First-principles data

According to vdW-DF-C09, NaSnN(11-20) in No. 186 (5.0 Å thick film) has a VBM depth below vacuum of 2.71 eV.

At the PBEsol level, P substituting for S (site 2 of 4) in MgZn<sub>4</sub>S<sub>4</sub>Se in No. 8 (substituted fraction x = 1/12) shows a calculated maximum gap around the Fermi energy of 1.668 eV and a calculated energy separation between the highest filled and lowest empty states of 0.000 eV.

According to PBE, a slab cut parallel to the (001) plane of CoAl<sub>2</sub> (approximately 8 Å thick, with Ti on the outermost Al sites) has an electron work function of 3.60 eV.

At the PBE0@PBE level, YNbO<sub>4</sub>(100) in No. 4 (10.4 Å thick film) shows a calculated direct band gap of 5.604 eV. Experiment gives bulk YNbO4 (monoclinic fergusonite, C2/c) a band gap of 4.56 eV (powder, 300 K, diffuse reflectance).

At the r2SCAN level, the (101) surface of Bi2O2Te in I4/mmm (7.6 Å film) shows a VBM depth below vacuum of 4.33 eV.

At the r2SCAN level, SnSi<sub>2</sub>Ge<sub>3</sub> in No. 36 shows an incompressibility of 74 GPa.

According to MACE-MPA-0+D3(BJ) (machine-learned potential), a nanosheet of In<sub>2</sub>TeSe in No. 31 (1L) has a cleaving energy of 0.30 J/m².

At the PET-MAD-S 1.6 (machine-learned potential) level, Sn<sub>2</sub>GeSeTe<sub>2</sub> in No. 156 shows a single-crystal elastic constant C44 of 26.13 GPa, a ν (Hill average) of 0.230, a polycrystalline longitudinal elastic wave velocity v<sub>l</sub> of 2.947 km s⁻¹, an isotropic aggregate V<sub>S</sub> of 1.744 km s⁻¹ and a θ<sub>D</sub> from elastic constants of 185.4 K.

According to HSE06@PBE, Al1 As2 Ga4 In1 P4(010) surface in Cm, No. 8 (d_slab = 11.9 Å) has a calculated direct band gap of 2.065 eV.

At the HSE06@PBE level, a nanosheet of Sn<sub>3</sub>GeS<sub>4</sub>Se<sub>4</sub> in No. 156 (1L) shows a calculated direct band gap of 1.190 eV.

At the PBE level, Fe2CoPd in P4/mmm shows a minimum optical phonon frequency ω<sub>min</sub> at the Γ point (imaginary modes negative) of 111.9 cm^-1.

At the PET-OMat-S (machine-learned potential) level, RhMnS<sub>4</sub>(010) in No. 14 (5.5 Å thick film) shows a surface formation energy of 0.75 J/m².

According to MEAM (force field), the (001) surface of NiCu4 in C2/m (10.9 Å film) has a surface formation energy of 1.41 J/m².

At the EAM (force field) level, the (10-11) surface of AuAg2 in P-3m1 (12.0 Å film) shows a surface formation energy of 0.91 J/m².

At the PBE level, Cu<sub>2</sub>InAlSe<sub>4</sub>(11-20) in No. 164 (9.9 Å thick film) shows an electron affinity of 4.91 eV.

According to rev-vdW-DF2, neutral Se on the Mo site (site 1 of 3) in WMo<sub>3</sub>Se<sub>8</sub> in No. 25 (24 atoms per supercell) (remark: doubtful: the moment doesn't fit the electron count, so bands are partly filled on this k-mesh) has a cell spin magnetic moment of 0.611 Bohr magnetons and a largest atomic spin magnetic moment of 0.185 Bohr magnetons.

According to WC, GaAs in No. 36 (+1% biaxial strain in the (10-10) plane) has a calculated maximum gap around the Fermi energy of 0.249 eV and a calculated energy separation between the highest filled and lowest empty states of 0.249 eV. Measurements on unstrained GaAs (phase not stated) find a band gap of 1.42 eV (298 K, direct, high purity).

At the PBE level, a nanosheet of Al<sub>4</sub>Ga<sub>2</sub>Se<sub>5</sub>S (remark: doubtful) shows an electron affinity of 3.78 eV.

According to LDA, a nanosheet of MoTe<sub>2</sub> has a VBM depth below vacuum of 5.10 eV.

At the WC level, In<sub>3</sub>GaSb<sub>4</sub> in No. 215 shows an incompressibility of 45 GPa.

According to PBE, a (100) film of ZrO2 (about 9 Å thick, with Sn for the outermost Zr) has an electron affinity of 5.28 eV.

At the PBEsol level, rutile SnO<sub>2</sub>(001) (4.8 Å thick film) shows a mean distance to the closest neighbouring atom of 1.973 Å, a vertical distance between the film's topmost and bottommost nuclei of 3.405 Å and a shortest interatomic distance d<sub>min</sub> of 1.959 Å.

According to PBE, Ni2GeSi in P21/m has a formation energy per atom of -0.40 eV/atom.

At the PBE level, MgYRu(010) in No. 63 (9.1 Å thick film) (remark: doubtful: it includes the strain energy of another functional's geometry) shows a surface formation energy of 1.30 J/m².

According to revTPSS, InGa<sub>3</sub>As<sub>4</sub>(010) in No. 8 (4.1 Å thick film) (remark: doubtful: it includes the strain energy of another functional's geometry) has a surface formation energy of 0.40 J/m².

According to PW91, the (110) surface of TaAs in I41md (4.9 Å film) (remark: doubtful: it includes the strain energy of another functional's geometry) has a surface formation energy of 1.41 J/m².

According to PBEsol, HfTa<sub>2</sub>C<sub>3</sub>(10-10) in No. 164 (5.5 Å thick film) has a DOS near E<sub>F</sub> (about ±0.2 eV) of 0.538 states/eV per atom.

At the HSEsol level, vacancy-ordered double perovskite Rb2PdCl6 in Fm-3m shows a calculated direct band gap of 2.337 eV.

According to PBEsol, the (100) surface of RuNi2Si6 in I4/mmm (5.8 Å film) has a DOS near E<sub>F</sub> (about ±0.2 eV) of 0.454 states/eV per atom.

At the PBEsol level, TaNb(010) in No. 65 (9.3 Å thick film) shows an electron work function of 4.73 eV.

At the PBE level, La<sub>3</sub>Mg(111) in No. 221 (14.5 Å thick film) shows an electron work function of 3.10 eV.

At the PBEsol level, the (110) surface of rock-salt MgS in Fm-3m (14.6 Å film) shows an electron affinity of 3.32 eV.